Calculations on TaNiGeSi (Pmn2₁) with GGA-PBEsol yield a mass per unit volume of 9.841 g/cm^3, an average nearest-neighbour interatomic distance of 2.411 Å, an a-axis length of 3.701 Å, a b lattice parameter of 5.726 Å, a c lattice constant of 5.421 Å and an avg. NN distance at the Ta site (12 neighbors) of 2.830 Å. Calculations on NaLiTaNbSe6 (R3) with GGA-PBE yield a mass per unit volume of 5.434 g/cm^3, an average nearest-neighbour interatomic distance of 2.521 Å, an a-axis length of 6.840 Å, a c lattice constant of 17.60 Å and a first-shell ⟨d⟩ at the Se site of 2.681 Å. Calculations on Cd2SnSiN4 (Pc) (on the lattice of Zn2SnSiN4) with GGA-PBE yield an electron band mass of 0.20 m0. With GGA-PBE, we obtain for KLi₆BiO₆ (R3̄m) a static dielectric constant ε0 of 11. With GGA-PBE, we obtain for Mg₂CdZn₂O₅ (R3m) (ordered R3m structure with 30% unlike-atom pairs) an electron band mass of 0.23 m0. Calculations on Tm₂Mn₃Ni₉P₇ (P6̄) with GGA-PBE yield an a-axis length of 9.142 Å and a c lattice constant of 3.563 Å. Calculations on wurtzite CdS (P6₃mc) (+2% [112̄0] uniaxial strain) with MACE-MPA-0+D3(BJ) (machine-learned potential) yield a volume of 25 Å³/atom. Experiment gives unstrained CdS (P63mc) a volume of 25.12 Å³/atom (diffraction). With r²SCAN, we obtain for Sn₂ScTaO₆ (Fm3̄m) (at 20 GPa) a hole effective mass (harmonic mean over directions) of 0.364 m0. Calculations on HfTaNb₂C₄ (C2/m) ((001) plane strained biaxially by -3%, remaining dimensions unchanged) with GGA-PBE yield a density of states within about 0.2 eV of the Fermi energy of 0.301 states/eV per atom. With revPBE, we obtain for PdAgSn₈ (C222) a density of states within about 0.2 eV of the Fermi energy of 0.462 states/eV per atom. Calculations on a free-standing 2D crystal of Cd₂FeO₆ with r²SCAN yield a net spin moment of 0.0 μ_B/atom. With SevenNet-l3i5 (machine-learned potential), we obtain for In2Hf2O7 (C2/m) (remark: without LO-TO splitting) a highest-frequency Γ mode without LO–TO splitting of 876 cm-1. Calculations on Pd3Au3Sn2 (Pmm2) (at 8 GPa) with PET-OMat-S (machine-learned potential) yield a volume of 17 Å³/atom. With GGA-PBEsol, we obtain for TaAs (Fm-3m) a density of states within about 0.2 eV of the Fermi energy of 0.786 states/eV per atom, a VRH shear modulus G of 45.86 GPa, a VRH-averaged elastic modulus E of 126.3 GPa, a ΔE relative to I41md of 589.3 meV per atom and a Poisson's ratio (Hill) of 0.377. With GGA-PBEsol, we obtain for Ti₄CN₃ (C2/m) (-1.2% equibiaxial strain in (001)) a calculated bandgap of 0.0 eV. With HSE06@PBE, we obtain for PbHgS2 (R3m) (at 1.5 GPa) a calculated bandgap of 0.9 eV.